We ran PBE on a 2D form of GaSe and found that its ionization energy is 5.81 eV.

When RuCoNi₂Si₈ [P2/m, monoclinic] is calculated with r2SCAN (remark: doubtful: it includes the strain energy of another functional's geometry), the formation energy is -0.37 eV/atom.

When Ga₅AlP₆ [Cm, monoclinic] is calculated with revPBE, the CBM effective mass is 0.18 m_e.

When TiTaSi2 [Pmm2] is calculated with MACE-MPA-0 (machine-learned potential), the bulk modulus B0 is 116 GPa.

We ran PBE on AuCu3-type YIn₃ [Pm3̄m, cubic] (remark: doubtful) and found that its mean magnitude of the group velocity on the Fermi surface is 7.370 10⁵ m/s.

When CsNiCl3 [P63/mmc] is calculated with r2SCANh, the theoretical Eg is 3.66 eV. Experiment gives it an optical gap of 3.51 eV (powder, diffuse reflectance).

When rock-salt CdS [Fm-3m] is calculated with PBEsol, the longitudinal wave speed cL in a polycrystal is 4.712 km/s, the transverse acoustic velocity vT in polycrystalline form is 2.501 km/s and the θD from the mean sound velocity is 307.6 K. Measurements on CdS (P63mc) find a longitudinal speed of sound of 4.5 km/s (single crystal, 300 K, piezoelectrically active mode), a transverse speed of sound of 1.8 km/s (300 K) and a Debye temperature of 210 K (300 K).

When Ti₁₂BCSi₄ [P6̄2m, hexagonal] (-1.6% biaxial strain in the (0001) plane) is calculated with PBE, the DOS within ~0.4 eV of EF is 0.619 states/eV per atom, the total energy per atom referenced to zero strain is 7.779 meV atom⁻¹ and the half-trace of the in-plane stress tensor (compression negative) is -5.294 GPa.

When H₁₂CuGeN₂O₆ [P1̄, triclinic] is calculated with vdW-DF-C09, the net spin moment is 0.05 μB per atom.

We ran MACE-MPA-0 (machine-learned potential) on Ta₂O₅ [Pmm2, orthorhombic] (-1.5% uniaxial strain along [100]) and found that its cell volume per atom is 12.6 Å3/atom. As measured, unstrained Ta2O5 (Pmmm) has a volume of 12.73 Å³/atom (diffraction).

When AsF₅ [P6₃/mmc, hexagonal] is calculated with r2SCAN, the CBM effective mass is 0.82 m_e.

When CaAl2TiO6 [P4/mmm] is calculated with PBEsol, the theoretical Eg is 0.38 eV.